Calculated properties

Crystal; Space group; Case; Theory; Remark; Result; lab value
PtNi; #166; FM spin arrangement; PBEsol; -; volume 13.0 Å³ per atom; -
Cr3C2; #63; uniaxial strain ∥ [010]: -1.2%; HLE17; -; theoretical band gap 0.00 eV; unstrained Cr3C2 (Pnma): band gap = 0 eV (metallic, no gap)
GaCoF6; R-3; +1.5% uniaxial strain along [0001]; r²SCAN; -; "lattice constant a 4.887 Å; lattice constant c 13.42 Å; density 4.355 g/cm³; mean distance to the nearest neighbour 1.901 Å; shortest distance from Ga to its first shell of neighbours 1.900 Å; longest distance from Ga to its first shell of neighbours 1.900 Å"; -
Mo2Hf2C3; R3m; -; vdW-DF-C09; doubtful: it includes the strain energy of another functional's geometry; energy of formation -0.51 eV per atom; -
N3Cl; Cmc21; at 1 GPa; r2SCAN+D3(BJ); -; volume 15.4 Å³ per atom; -
ordered Mg0.75Hg0.25S0.25Se0.75; #6; -; PET-OMAD-S (machine-learned potential); -; energy of formation -0.99 eV per atom; -
Ru3ZnSn2; #123; at 9 GPa; r²SCAN; -; volume 14.8 Å³ per atom; -
Sr2CuZn2Sb3; #194; at 2 GPa; r2SCAN+D3(BJ); -; theoretical band gap 0.00 eV; -
PtRh3Al4; #229; -; LAK; doubtful: it includes the strain energy of another functional's geometry; energy of formation -1.07 eV per atom; -
Sr2Ca2Sb2S; #139; -; MS1; -; theoretical band gap 1.18 eV; -
Si2H2Cl4; #14; uniaxial strain ∥ [001]: +1.5%; HSE06; -; theoretical band gap 5.81 eV; -
HfNbPtS6; #156; uniaxial strain ∥ [11-20]: -1%; PBEsol+DMFT; -; "largest lasting moment of a d shell in the paramagnet 0.219 μB; largest instantaneous moment of a d shell 1.682 μB; mass enhancement of the quasiparticles 1.157"; -
LuCoNiAs2; #129; -; SOGGA; -; volume 14.8 Å³ per atom; -
CrNbCN; P4/mmm; -; AM05; -; net moment 0.00 μB per atom; -
Cd6OTe5; #156; -; MACE-MPA-0 (machine-learned potential); -; volume 33.6 Å³ per atom; -
SiH3F; P21/c; +2.25% shear strain between [001] and [010]; HSE06+D3; -; "mean distance to the nearest neighbour 1.504 Å; shortest distance from H to its first shell of neighbours 1.472 Å; longest distance from H to its first shell of neighbours 1.475 Å"; -
ScSb3Se4Te2; -; sheet, +1% uniaxial strain in its plane, at right angles to a shortest lattice vector; HSE06; doubtful; electron affinity 4.66 eV; -
B4AlP3As2; #44; -; GFN1-xTB (tight binding); -; bulk modulus 130 GPa; -
LiHfRhSn; F-43m; -; MACE-MPA-0 (machine-learned potential); without LO-TO splitting; top optical phonon 413 cm⁻¹; -
NaCu2VS4; #111; uniaxial strain ∥ [110]: +1.2%; HSE06; doubtful; mean electron mass 2.81 electron masses; -
Cu2CaGeTe4; #39; -; MACE-MPA-0 (machine-learned potential); -; "transverse speed of sound in a polycrystal 1.627 km/s; elastic Debye temperature 174.8 K"; -
Ti5Co4Pt; #123; -; EAM (force field); doubtful: it relaxed to a cell whose proportions differ from the given one's by over 8%; lowest optical phonon at the zone centre (negative if imaginary) 58.04 cm⁻¹; -
Hf5In2N3; #166; -; HSE06; -; volume 15.7 Å³ per atom; -
Pb3Nb2O8; R-3m; -; r²SCAN; -; theoretical smallest direct gap 3.669 eV; -
orthorhombic GeS; -; under +5.4% shear between [010] and [001]; HLE16; -; theoretical band gap 1.64 eV; unstrained GeS (Pnma): band gap = 1.6 eV
monoclinic NiCo2Se4; -; -; LDA; -; density of states within about 0.2 eV of the Fermi level 0.662 states/eV per atom; -
Ag7Cd; #69; -; r2SCAN+SOC; -; energy of formation -0.03 eV per atom; -
Sr2FeNbO6; #12; -; LDA; not the ground state; theoretical band gap 0.00 eV; Sr2FeNbO6 (cubic double perovskite, Fm-3m): band gap = 2.06 eV
PtCo5; #189; -; PBEsol; -; energy of formation -0.04 eV per atom; -
LaCsSeTe; #160; -; AM05; -; theoretical smallest direct gap 2.138 eV; -
Ce2STeH2; #164; -; r²SCAN; -; net moment 0.33 μB per atom; -
Heusler TiCo2Sn; -; -; PBEsol; -; "lattice constant a 6.005 Å; density 8.723 g/cm³; mean distance to the nearest neighbour 2.600 Å"; a = 6.076 Å (diffraction), density = 8.49 g/cm³ (AlCu2Mn type, X-ray density)